DFT results

Calculations on a two-dimensional crystal of Zr2Se3S with LAK yield a theoretical bandgap of 1.02 eV.
Calculations on WVS4 [P-6m2] (-1% uniaxial strain along [1-100]) with DFT (PBE) yield a magnetization M of 0.13 μ_B/atom.
With DFT (PBE), we obtain for Hg4GeS6 [Cc] (+0.75% isotropic strain within the (001) plane) a largest Ge–ligand distance in the first coordination shell of 2.254 angstrom and a strain component in the direction normal to (001) of -0.554 %.
Calculations on CdSnF6 [R-3] with DFT-LDA yield a theoretical minimum direct band gap of 3.804 eV.
With MACE-MPA-0 (machine-learned potential), we obtain for Ru2NiGe2Si [P3m1] a shear modulus (VRH average) of 10.27 GPa, a Young's modulus E in the Hill approximation of 30.29 GPa, an elastic modulus C11 of 241.8 GPa, an elastic modulus C12 of 207.3 GPa, an elastic modulus C13 of 176.3 GPa and an elastic modulus C33 of 223.0 GPa.
Calculations on GeSi3O8 [Cmmm] (+3.38% shear strain between [010] and [001]) with HSE06@PBE yield a theoretical bandgap of 5.90 eV.
Calculations on W3MoTe8 [P-6m2] with PBE0@PBE yield a theoretical minimum direct band gap of 1.955 eV.
Calculations on LiPt7 [Fm-3m] (+1.6% uniaxial strain along [110]) with PET-OMat-S (machine-learned potential) yield an elastic strain energy of 2.069 meV/atom and a σ (uniaxial, tension positive) of 2.610 GPa.
With vdW-DF-C09, we obtain for Tl2InScF6 [Fm-3m] (remark: doubtful: it includes the strain energy of another functional's geometry) a heat of formation of -2.84 eV/atom.
With revPBE, we obtain for Mg3Sn2O5 [I4/mmm] a theoretical bandgap of 1.16 eV.
With PBE+D3(BJ), we obtain for ScNbP2Cl2 [Pm] a heat of formation of -1.09 eV/atom.
Calculations on Tl3Al3P3SbAs2 [P31m] (at a pressure of 8 GPa) with PET-MAD-S 1.6 (machine-learned potential) yield a mean atomic volume of 23.6 Å3/atom.
Calculations on Cu3Zn3OS5 [P3m1] with PBE+D3(BJ) yield a mean atomic volume of 17.4 Å3/atom.
With DFT (PBEsol), we obtain for FePd [R-3m] a mean density of states in a window of roughly ±0.2 eV centred on EF of 0.845 states/eV per atom, an avg. Fermi velocity vF of 3.897 10⁵ m/s, an electron spin polarization in an energy window around EF of -67.31 % and a maximum atom-resolved spin moment of 2.864 μB. Experiment gives FePd (CuAu type, P4/mmm) an ordered moment of 2.9 μB (for Fe, ordered state).
With MACE-MPA-0 (machine-learned potential), we obtain for Ag2HgO2 [I4/mmm] a shear modulus (VRH average) of 14.38 GPa, a Young's modulus E in the Hill approximation of 40.47 GPa, an elastic modulus C11 of 90.40 GPa, an elastic modulus C12 of 41.79 GPa, an elastic modulus C13 of 77.22 GPa and an elastic modulus C33 of 158.8 GPa.
Calculations on SrZn2N2 [P-3m1] with PET-MAD-S 1.6 (machine-learned potential) yield a mean atomic volume of 13.4 Å3/atom.
With DFT-LDA, we obtain for SnMgO2 [P4mm] a harmonic average of the effective mass of holes over crystal directions of 1.598 m_e.
With r2SCAN meta-GGA, we obtain for Ti2NbCo8Cu [Pmm2] (+1% isotropic strain within the (001) plane) a mean density of states in a window of roughly ±0.4 eV centred on EF of 1.300 states/eV per atom, an elastic strain energy of 2.589 meV/atom and a mean in-plane stress (negative in compression) of 3.561 GPa.
With GFN1-xTB (tight binding), we obtain for fcc Ir [Fm-3m] (at a pressure of 5 GPa) a mean atomic volume of 14.9 Å3/atom. Experiment gives Ir (Fm-3m) at ambient pressure a volume of 14.15 Å³/atom (diffraction).
Calculations on Ti2TaNbN4 [R3m] with LAK yield a theoretical bandgap of 0.00 eV.
With r2SCAN+D3(BJ), we obtain for TaNb2VO10 [Pm] (+1.5% uniaxial strain along [100]) (remark: doubtful) a conduction-band effective mass of 1.42 m_e.
Calculations on Fe4CoPtNi2 [P4mm] with PET-OMat-S (machine-learned potential) yield a heat of formation of -0.02 eV/atom.
Calculations on a two-dimensional crystal of MnBi2Te4 (biaxial in-plane strain ε = +3%) with DFT (PBE) yield a maximum atom-resolved spin moment of 4.097 μB.
With DFT-LDA, we obtain for Pb2SSe [R-3m] a shear modulus (VRH average) of 35.58 GPa, a Young's modulus E in the Hill approximation of 89.62 GPa, an elastic modulus C11 of 107.4 GPa, an elastic modulus C12 of 31.28 GPa and an elastic modulus C13 of 47.73 GPa.